With DFT (r2SCAN), we obtain for Ni₅Cu₃In₄ (P3m1) (external pressure of 8 GPa) a mean density of states in a window of roughly ±0.4 eV centred on EF of 0.500 states/eV per atom.
With DFT (r2SCAN), we obtain for V₂O₅ (vanadia) (C2/c) (using the Ta₂O₅ cell parameters) a calculated VBM–CBM gap of 1.5 eV. As measured, unstrained V2O5 (Pmmn) has an optical gap of 2.31 eV (powder, diffuse reflectance).
Calculations on LaYZn₂Ga₂ (P3̄m1) (using the SrYZn₂Ga₂ cell parameters) with DFT (PBEsol) yield a mean density of states in a window of roughly ±0.2 eV centred on EF of 0.546 states/eV per atom.
With DFT (LDA), we obtain for Cr₄Zn₂CS (P3̄m1) (remark: not the ground state) a total magnetic moment per atom of 0.2 μB/atom.
Calculations on Mg2SnS2Te (I4/mmm) with hybrid DFT (HSE06) (remark: doubtful: the gap is so narrow that the bands may be crossed or inverted) yield a calculated VBM–CBM gap of 0.1 eV.
Calculations on IrGa₂O₆ (Pnnm) with hybrid DFT (HSE06) yield a calculated VBM–CBM gap of 0.0 eV.
Calculations on Mg₂PbZnTe₄ (Pm) (uniaxially strained by +0.5% along [100]) with evGW0@r2SCAN yield a calculated direct band gap of 2.271 eV and a median photon energy of the optical transitions of 5.146 eV.
With DFT (PBEsol), we obtain for C5FeO5 (C2/c) (at 1.5 GPa) a calculated VBM–CBM gap of 3.5 eV.
With DFT (r2SCAN), we obtain for Mg₃Y₂Co₂ (C2/m) a shortest center-to-vertex distance in the Y coordination polyhedron of 2.893 angstrom and a maximum first-shell Y–neighbour separation r_max of 3.656 angstrom.
With PET-MAD-S 1.6 (machine-learned potential), we obtain for CdZn₅SSe₅ (P3m1) a Voigt–Reuss–Hill shear modulus of 25.93 GPa, an aggregate Young's modulus Y (VRH) of 68.01 GPa, an elastic stiffness constant C11 of 95.76 GPa, an elastic stiffness constant C12 of 44.08 GPa, an elastic stiffness constant C13 of 36.67 GPa and an elastic stiffness constant C33 of 115.6 GPa.
With DFT (r2SCAN), we obtain for Pd₄FeNi₄ (I4/mmm) a density of 10.36 g/cc, a mean distance to the closest neighbouring atom of 2.510 angstrom, a lattice parameter a of 7.832 angstrom, a c-axis length of 3.746 angstrom and an average distance from the Fe site to its 12 nearest neighbors of 2.557 angstrom.
With DFT (PBEsol), we obtain for SrTa4O11 (P6322) (at 16 GPa) a volume of 12 Å³ per atom. When SrTa4O11 (P6322) at ambient pressure is measured, the volume is 13.05 Å³/atom (295 K, diffraction).
Calculations on AuRhS₂ (P2/c) with DFT (PBEsol) yield a bulk modulus B0 of 122 GPa.
With PET-OMat-S (machine-learned potential), we obtain for Rb2NaFeBr6 (Fm-3m) (on the lattice of Cs2NaFeBr6) a Voigt–Reuss–Hill shear modulus of 7.23 GPa, an aggregate Young's modulus Y (VRH) of 18.82 GPa, an elastic stiffness constant C11 of 26.69 GPa, an elastic stiffness constant C12 of 10.43 GPa, an elastic stiffness constant C44 of 6.68 GPa and a VRH Poisson's ratio of 0.302.
With PET-OMat-S (machine-learned potential), we obtain for TaVPd10 (C2/m) a volume of 15 Å³ per atom.
With DFT (PBEsol), we obtain for β-molybdenum disilicide (-0.8% biaxial strain parallel to (101̄0)) a volume of 13 Å³ per atom. Experimentally, unstrained MoSi2 (I4/mmm) has a volume of 13.42 Å³/atom (diffraction).
With DFT (PBEsol), we obtain for FeCoPtNi (Pmmm) (+1% biaxial strain in the (001) plane) a mean density of states in a window of roughly ±0.2 eV centred on EF of 0.771 states/eV per atom, a spin polarization near EF of -43.66 %, a largest atomic spin magnetic moment of 2.861 μ_B, a total energy per atom referenced to zero strain of 2.439 meV per atom and an avg. in-plane stress (+ = tension) of 3.253 GPa.
With DFT (PBEsol), we obtain for CsY₅S₈ (C2/m) (-1.2% biaxial strain parallel to (001)) a volume of 26 Å³ per atom.
Calculations on cubic hafnium(IV) nitride (+3% biaxial strain parallel to (110), zero out-of-plane strain) with DD-r2SCANH+SOC yield a calculated VBM–CBM gap of 2.0 eV. Experiment gives unstrained Hf3N4 (cubic (c-Hf3N4), I-43d) a band gap of 1.8 eV.
With DFT (r2SCAN), we obtain for MnFe3Pt12 (Im-3m) (remark: not the ground state) an elastic stiffness constant C44 of 119.0 GPa, a largest atomic spin magnetic moment of 4.190 μ_B, a VRH Poisson's ratio of 0.328, a speed of sound (longitudinal, polycrystalline) of 4.524 km/s, an isotropic aggregate VS of 2.287 km/s and an elastic Debye temperature θD of 311.1 K.
With HSE06+D3, we obtain for ZrSnPtSe₆ (P3m1) (+3% biaxial strain parallel to (0001)) an ε⊥ (normal to the (0001) plane) of -3.059 %.
With v2-sregTM, we obtain for MnCo2Ni4Pt (Fmm2) a mean density of states in a window of roughly ±0.2 eV centred on EF of 0.765 states/eV per atom, a spin polarization near EF of -54.98 % and a largest atomic spin magnetic moment of 3.426 μ_B.
With hybrid DFT (HSE06), we obtain for MgCdZn₄Te₆ (P3m1) an average electron effective mass of 0.12 m0.
Calculations on PtNi2In (I-4m2) with DFT (PBEsol) yield a volume of 14 Å³ per atom.